Ni5Ga3 (space group Cmmm), with the a axis shorter than b | PBEsol | lattice parameter along the a axis 6.6695 Å | length of lattice vector b 7.4281 Å | unit-cell edge length c 3.6923 Å [experiment: a = 6.72, b = 7.53, c = 3.77 Å (diffraction, on the paper's own axes)]
N substituting for O in a TaN(001)/monoclinic HfO2(001)/TaN(001) stack, mixed Hf/Ta site (2 Hf, 1 Ta), 2.1 Å from the electrode's outermost plane at interface 1, 7.5×10¹³ cm⁻² | PBEsol (remark: one site in one model; includes a wider rearrangement of the stack; only its sign was checked against measurements) | ΔSBH for electrons (positive = increase in effective work function) -0.25 eV
gas-phase reaction Ti(N(CH3)2)3Cp → Ti(N(CH3)2)3 + Cp | a collision-limit estimate on PBE0-D3(BJ) with Lindemann falloff (remark: not checked against measurements) | upper-limit log10 k (k in s⁻¹) at 300 °C with 100 Pa of N2 as bath gas -8.6
a-SiC:H with 42 at.% H (modeled as Si40C44H60), reaction Si-H + H2 → Si-H + H2 of one molecule with one Si-H bond, at one 1.49 Å bond picked for a low transition state, with the attacked Si bonded to 1 H and 3 C, and the leaving H to 1 Si, at the transition state | r2SCAN+rVV10 (remark: the glass is a bond-switching model; other bonds change too) | imag. freq. (rest of host fixed) 1237 cm⁻¹ | d(Si–H) between the attacked and leaving atoms 1.75 Å | r(Si_attacked–H_mol) for the molecule's attacking atom 1.73 Å | r(attacking H···transferred H) 1.17 Å | distance d between the departing hydrogen and the hydrogen being transferred 0.97 Å
uncovered (0001) face of ruthenium, surface Ru atom (bonded to 9 Ru, and to O of the adsorbate; level with the adsorbate-free surface's top heavy atom) beside intact adsorbed SiMe3(OH), coverage 0.99 × 10¹⁴ cm⁻² | r2SCAN+rVV10 | Ru-Ru bond length (min) 2.60 Å | largest bonded Ru–Ru distance 2.73 Å | distance from surface Ru to the bonded O atom of the adsorbate 2.22 Å
Cu (space group Fm-3m, No. 225), point defect P(i), P_PH3 = P_H2 = 1 bar, solid solution only, compounds not considered | r2SCAN (remark: not checked against measurements) | log₁₀ ceq (dissolved P atoms per host atom, T = 100 °C) -30.0 | log₁₀ ceq (dissolved P atoms per host atom, T = 400 °C) -15.8 | log₁₀ ceq (dissolved P atoms per host atom, T = 800 °C) -9.1
In2O3 in the amorphous phase, O atom (bonded to 4 In; 3.94 Å from the defect) at an O vacancy (charge +2; the missing O was bonded to 4 In; nearest metals In at 2.2 Å, In at 2.4 Å, In at 2.4 Å, In at 2.7 Å and In at 4.0 Å) | HSE06 on r2SCAN geometries (remark: such values missed their lab check; a learned potential made the glass) | ¹⁷O QCC (C_Q) -2.51 MHz
triply O-backbonded Si dangling bond near the interface of nitrogen-incorporated SiO2 on Si(001), 5.8 Å into the amorphous SiO2 from interface 1, total charge 0, reaction: Si• + H2 → Si-H + H | HSE06 + transition-state theory with a kT/h prefactor (remark: one path at one site in one model; this method missed its lab check) | log10 kf (kf in s⁻¹, ZPE-corrected) at 125 °C 10.2 | log10 kf (kf in s⁻¹, ZPE-corrected) at 400 °C 11.5 | log10(k_rev/s⁻¹) with zero-point energy correction at 125 °C 11.0 | log10(k_rev/s⁻¹) with zero-point energy correction at 400 °C 12.0